Simulation summary

As measured, ZnS0.2Se0.8 (P63mc) has a band gap of 2.84 eV (nanostructure, UV-vis absorption edge). Within WC, ordered ZnS0.2Se0.8 in #160 (+1% biaxial strain in the (0001) plane, other dimensions held) is found to have a calculated energy gap of 1.37 eV. A sheet of WS2 (+0.8% uniaxial strain in its plane, at right angles to a shortest lattice vector) was studied in DFT-PBE, where its calculated energy gap equals 1.78 eV. Within DFT-HSE06, TiSi5N8 in #166 is found to have a calculated energy gap of 2.27 eV. Within GW (G0W0@PBEsol), ordered Ge0.25Si0.75C in #156 is found to have a calculated energy gap of 2.76 eV. Experiment gives ZnSe (F-43m) a band gap of 2.58 eV (298 K, direct). ZnSe in P42/mnm was studied in HSE06@PBE, where its calculated energy gap equals 2.48 eV. Within LDA (VWN), Hg6S3Se2Te in #156 is found to have a calculated energy gap of 0.00 eV. In the lab, unstrained La7Ni3 (hexagonal, P63mc) shows a band gap of 0 eV (a metal, no gap). La7Ni3 in P63mc (+4.5% shear strain between [11-20] and [0001]) was studied in DFT-r2SCAN, where its calculated energy gap equals 0.00 eV. Within DFT-PBEsol, ZrTi3O8 in C222 (+3% biaxial strain in the (010) plane, other dimensions held) is found to have a calculated energy gap of 2.07 eV.